compound; space group; case; functional; theoretical band-gap energy [eV]; experiment
ordered ZnSe0.5Te0.5; R3m, no. 160; -; mBJ; 1.8; ZnSe0.5Te0.5 (alloy, F-43m): band gap = 2.12 eV
ScAl3N4; Pm-3m; +3% uniaxial strain along [110], other dimensions held; PBEsol; 1.7; -
Al2SeS; P-6m2; -3.6% biaxial strain in the (0001) plane, other dimensions held; GW (G0W0@PBE); 2.2; -
Ge1 O8 Si1 Sn2; Cmmm, no. 65; uniaxially strained by +2.4% along [001], zero transverse strain; GW (G0W0@PBE); 2.7; -
strontium gold sulfide (SrAu2S4); I4_1/a, no. 88; -; HSE06@PBE; 1.7; -
Ge2 N4 Si1; I-42d, no. 122; biaxially strained by -1.5% in the (001) plane, cell otherwise fixed; WC; 2.8; -
vanadium selenide (VSe2); -; nanosheet; HSE06; 1.0; -
ordered W0.5Mo0.5S2; P-3m1, no. 164; -; rVV10; 0.7; W0.5Mo0.5S2 (alloy, P63/mmc): band gap = 1.4 eV (photoluminescence at ambient conditions)
TaNiAl2 intermetallic; I-4m2, no. 119; uniaxially strained by +3% along [110], zero transverse strain; LDA; 0.0; -
zinc gallium aluminum oxide (Zn2GaAl3O8); Cm, no. 8; biaxial ε_∥ = -1.5%, (010) plane; LDA; 2.5; -
B6 N5 P1; Cm, no. 8; biaxial ε_∥ = -1%, (010) plane; r2SCAN; 1.8; -
niobium sulfide (NbS2); P-3m1, no. 164; keeping the PtS2 lattice; PBE; 0.0; unstrained NbS2 (2H, P63/mmc): band gap = 0 eV (a metal, no gap)